First-principles data

AlIn₃N₅Y (Imm2) was studied in LDA, where its theoretical VBM–CBM gap equals 0.37 eV.
NiPd (Cmcm) (in the ferromagnetic phase) was studied in mBEEF (remark: doubtful: it includes the strain energy of another functional's geometry), where its formation energy from the elements equals 0.06 eV atom⁻¹.
Mg₄Nb₂O₉ (P3) was studied in MACE-MPA-0 (machine-learned potential), where its mean atomic volume equals 11.4 Å³ per atom. When Mg4Nb2O9 (P-3c1) is measured, the volume is 10.79 Å³/atom (diffraction).
Within rev-vdW-DF2, MoS₂SnTe₂ (P3̄m1) is found to have a formation energy from the elements of -0.29 eV atom⁻¹.
Within r2SCAN, Ti3Nb3Ge4 (Amm2) (+1% biaxial strain in the (001) plane) is found to have an a-axis length of 3.544 Å, a b lattice parameter of 9.707 Å, a lattice constant c of 9.600 Å, a ρ of 7.169 g/cc, a mean nearest-neighbour distance of 2.586 Å and a shortest Nb–neighbor distance in the first coordination shell of 2.631 Å.
Ta3NbO10 (Cm) was studied in LDA, where its theoretical minimum direct band gap equals 1.879 eV.
Within r2SCAN, In₄Se₄Sn (Pa3̄) is found to have a formation energy from the elements of -0.61 eV atom⁻¹.
Within r2SCAN, 2H delafossite AlCuO₂ is found to have a mean atomic volume of 9.9 Å³ per atom. When it is measured, the volume is 9.99 Å³/atom (diffraction).
AsSeI (C2/m) was studied in LDA, where its electron effective mass m* equals 0.24 m0.
Fe₃GaN (Cmcm) ((001) in-plane biaxial strain of +1.5%) was studied in r2SCAN, where its magnetic moment per atom equals 1.39 μB per atom.
CoH₆NaPb (Cm) was studied in MACE-MPA-0 (machine-learned potential) (remark: doubtful: it relaxed to a cell whose proportions differ from the given one's by over 8%), where its min. optical phonon freq. at Γ (imag. as negative) equals 93.47 1/cm.
Within PBEsol+DMFT, NbTaZr (P3m1) ((0001) in-plane biaxial strain of -3.6%) is found to have a maximum dynamically screened moment of a d shell in the paramagnetic state of 0.152 μB, a max. instantaneous d moment of 1.743 μB and a quasiparticle mass enhancement factor m*/m_b of 1.058.